Simulation summary

Formula  Symmetry  System  Theory  Remark  Result  experiment
InZr₄N₃  P6₃/mmc, no. 194  neutral vacant zirconium site (3-fold site), 48-atom supercell, elemental reference states  PET-MAD-S 1.6 (machine-learned potential)  -  defect formation energy 2.8 eV  -
NiPd₂Fe₄Cu  P4/mmm, no. 123  -  r2SCAN  -  net moment 1.6 μB/atom  -
BiBaLi(112̄0) slab  P6₃/mmc, no. 194  d_slab = 5.0 Å  mBEEF  -  ionization energy 2.9 eV  -
RhPoAt  C2/m, no. 12  2D sheet, 2L  r²SCAN+D3(BJ)  -  mean distance to the nearest neighbour 2.739 Å; height between the outermost atoms 9.566 Å; mean spacing of the layers 6.300 Å  -
CuGdOSe(100) slab  P4/nmm, no. 129  d_slab = 7.8 Å  HSE06  -  theoretical band gap 1.9 eV  -
NiZrSi(001) slab  P4/nmm, no. 129  d_slab = 19.0 Å  WC  -  work function 3.1 eV  -
Sn₃Pt₂Sc₃  P31m, no. 157  neutral scandium antisite on the tin site, 24 atoms per supercell  r2SCAN  -  mean outward shift of the defect site's first shell of neighbours -0.025 Å; largest shift of a host atom 0.283 Å  -
CoZr₂Sc(100) slab  Pnma, no. 62  d_slab = 9.2 Å  r2SCAN  -  mean distance to the nearest neighbour 2.483 Å; distance between the film's outermost nuclei 8.107 Å; shortest distance between two atoms 2.372 Å  -
orthorhombic inverse perovskite Sr₃SiO(100) slab  -  d_slab = 3.5 Å  HSE06  -  mean distance to the nearest neighbour 2.569 Å; distance between the film's outermost nuclei 2.148 Å; shortest distance between two atoms 2.408 Å  -
Ag3Cd2BiO6  C2/m  (010) surface, 5.1 Å film  PBEsol  -  surface energy 0.6 J/m2  -
CsZn4P3  P4/mmm  Sr substituting for Cs, 1 in 4  r2SCAN  doubtful  substitution energy 0.0 eV  -
PtGe2  -  (110) film, about 11 Å thick, with Ir for the outermost Pt  rMS-RPBEl  -  density of states within about 0.2 eV of the Fermi level 0.452 states/eV per atom  -
CoPt3Se6  R-3  -  PBEsol  -  bulk modulus 62 GPa  -
Pb2SnSSe2  Imm2  (100) surface, 6.3 Å film  PBEsol  -  surface energy 0.6 J/m2  -
Fe2ZrO5  Cmcm  -  PBEsol  -  largest spin moment on one atom 3.700 μB  -
Nb4W3  P1  neutral Nb vacancy (site 2 of 4), 35-atom cell  PBEsol  doubtful: it relaxed to a cell whose proportions differ from the given one's by over 8%  density of states within about 0.4 eV of the Fermi level 0.818 states/eV per atom  -
Al₅PtIr₄  P4/mmm, no. 123  germanium at the aluminum position (next to 8 Ir), sublattice concentration 1/20  PET-OMAD-S (machine-learned potential)  -  substitution energy 2.0 eV  -
C11b AlCr₂  I4/mmm, no. 139  -  HSE06  -  density of states within about 0.4 eV of the Fermi level 0.464 states/eV per atom  -
Mn₄GeS₈  -  slab cut parallel to the (001) plane, thickness ≈ 14 Å, indices referred to the ordered cell, O substituted for the outermost S  PBEsol  -  work function 4.6 eV  -
pyrite-type SnO2  Pa-3  Ni substituting for Sn, 1 in 16  DD-RSH-CAM  -  theoretical widest gap near the Fermi level 3.887 eV; theoretical gap between filled and empty levels 3.887 eV  undoped SnO2 (rutile, P42/mnm): band gap 3.8 eV (powder, UV-vis-NIR diffuse reflectance)
Sc3AlN4  P2/m  Ge substituting for Al, 1 in 4  r2SCAN  -  lattice constant a 5.422 Å; lattice constant b 3.116 Å; lattice constant c 10.36 Å; mean distance from the doped site to its 6 nearest neighbours 2.159 Å; change in volume per atom 0.998 %  -
AlTi₅HfC₃  R3m, no. 160  niobium at the hafnium position, sublattice concentration 1/4  r²SCAN+SOC  doubtful: it includes the strain energy of another functional's geometry  substitution energy 0.1 eV  -
MnSeF  P3m1, no. 156  -  r²SCAN+rVV10  -  volume 17 Å³/atom  -
LaZnAl  P4/nmm  Y substituting for La, 25% Y  LDA  -  density of states within about 0.4 eV of the Fermi level 0.831 states/eV per atom  -